{"formula": "goethite (FeO(OH))", "sg": "Pnma", "xc": "r2SCAN+rVV10", "calculated least direct gap [eV]": 1.35}
{"formula": "Na3InS3", "sg": "C2/c", "xc": "r2SCAN+rVV10", "volume [Å³/atom]": 24.6, "measured": "volume = 25.03 Å³/atom (diffraction)"}
{"formula": "Bi2UO6", "sg": "P-3m1", "xc": "DFT (r2SCAN)", "magnetic moment [μB/atom]": 0.00}
{"formula": "Fe₆Ge₆Zr", "sg": "P6/mmm, No. 191", "case": "double counting: fixed, kelvin: 600", "xc": "PBEsol+DMFT at 600 K with a fixed double counting", "magnetic ions' share of the states at the poorer edge of the gap by DMFT, taken as 0 if there is no gap or a wide band sets it [%]": 0.0}
{"formula": "Mn₂N₃P", "sg": "P3₁, No. 144", "xc": "r2SCAN+rVV10", "volume [Å³/atom]": 11.3}
{"formula": "Gd₂LiOs", "sg": "Fm3̄m, No. 225", "xc": "DFT-PBEsol", "energy to lift an f electron into the empty bands, in the Hubbard-I limit [eV]": 7.2}
{"formula": "Ho2CuGe4O12", "sg": "P-1", "xc": "DFT (r2SCAN)", "remark": "4f levels left out", "calculated band gap [eV]": 1.93}
{"formula": "BaCaSi", "sg": "Pnma, No. 62", "xc": "LAK", "magnetic moment [μB/atom]": 0.00}
{"formula": "BiCs₅O₅", "sg": "Cm, No. 8", "xc": "DFT (r2SCAN)", "formation energy [eV/atom]": -1.32}
{"formula": "GeO₆PdTe", "sg": "P312, No. 149", "xc": "hybrid DFT (HSE06)", "volume [Å³/atom]": 11.4}
{"formula": "Ag₆O₇V₂", "sg": "R3̄, No. 148", "xc": "hybrid DFT (HSE06)", "calculated least direct gap [eV]": 1.78}
{"formula": "Cr₂LiO₄", "sg": "Pmc2₁, No. 26", "case": "transition: Curie", "xc": "r2SCAN+U fit to orders", "Curie-Weiss temperature by the fit to orders [K]": 695, "magnon bandwidth by the fit to orders [meV]": 323, "spin-wave stiffness by the fit to orders [meV Å²]": 68}
{"formula": "Li3CuS2", "sg": "P-4m2", "xc": "DFT-PBE", "magnetic moment [μB/atom]": 0.00}
{"formula": "BiCsF₆Pb", "sg": "P3m1, No. 156", "xc": "PBE0", "volume [Å³/atom]": 19.5}
{"formula": "I₂NbO", "sg": "C2, No. 5", "xc": "HSE06+D3", "magnetic moment [μB/atom]": 0.00}
{"formula": "Cr₂S₂Se₂Zn", "sg": "F4̄3m, No. 216", "xc": "DFT (r2SCAN)", "volume [Å³/atom]": 19.3}
{"formula": "AgBiP2S6", "sg": "R3", "xc": "r2SCAN+rVV10", "volume [Å³/atom]": 22.7, "measured": "AgBiP2S6 (P-1): volume = 21.67 Å³/atom (293 K, diffraction)"}
{"formula": "FeS₃Th", "sg": "Cmcm, No. 63", "xc": "DFT (r2SCAN)", "formation energy [eV/atom]": -1.57}
{"formula": "Rh2Pt4GeSi", "sg": "Cm", "xc": "DFT (r2SCAN)", "bulk modulus [GPa]": 221}
{"formula": "Ra2BaUO6", "sg": "Fm-3m", "xc": "DFT (r2SCAN)", "density [g/cm³]": 7.84, "energy above competing phases [meV/atom]": 64, "cohesive energy [eV/atom]": 5.90}
{"formula": "Cl₆K₂Tc", "sg": "Fm3̄m, No. 225", "xc": "DFT (r2SCAN)", "largest atomic moment [μB]": 2.07, "magnetisation [T]": 0.00, "lead of parallel spins over the best other order [meV per magnetic atom]": -10}
{"formula": "S₃Sn₂Tl₂", "sg": "C2/c, No. 15", "xc": "hybrid DFT (HSE06)", "calculated band gap [eV]": 1.10}
{"formula": "CrMo₂O₆", "sg": "P4₂/mnm, No. 136", "xc": "DFT-PBE", "bulk modulus [GPa]": 245}
{"formula": "Hf3RhPt3", "sg": "R-3", "xc": "DFT (r2SCAN)", "volume [Å³/atom]": 17.5}
{"formula": "KPrTe₄", "sg": "P4/nbm, No. 125", "xc": "DFT-PBE", "remark": "4f moments left out", "magnetic moment [μB/atom]": 0.00}
{"formula": "Lu2Rh5B2", "sg": "Pbam", "xc": "DFT-PBE", "magnetic moment [μB/atom]": 0.00}
{"formula": "Cl₃CrRb", "sg": "Imma, No. 74", "xc": "r2SCAN+U+rVV10", "formation energy [eV/atom]": -1.69}
{"formula": "O₇P₂V", "sg": "P2₁, No. 4", "xc": "PBE+U", "remark": "the magnetic order is undecided", "largest atomic moment [μB]": 0.82, "magnetisation [T]": 0.09, "lead of parallel spins over the best other order [meV per magnetic atom]": 0.0}
{"formula": "MgRh₆W", "sg": "Fm3̄m, No. 225", "xc": "DFT (r2SCAN)", "magnetic moment [μB/atom]": 0.00}
{"formula": "thortveitite-type As₂Mg₂O₇", "xc": "r2SCAN+U", "volume [Å³/atom]": 11.8, "measured": "volume = 11.77 Å³/atom (diffraction)"}
{"formula": "β-HNiO₂", "xc": "r2SCAN+U", "density [g/cm³]": 4.55, "energy above competing phases [meV/atom]": 26, "measured": "HNiO2 (β): density = 4.62 g/cm³ (powder, X-ray diffraction)"}
{"formula": "InLi₂Pt", "sg": "F4̄3m, No. 216", "xc": "DFT (r2SCAN)", "density [g/cm³]": 8.49, "energy above competing phases [meV/atom]": -48, "cohesive energy [eV/atom]": 3.44, "states at Fermi level [per eV per atom]": 0.34}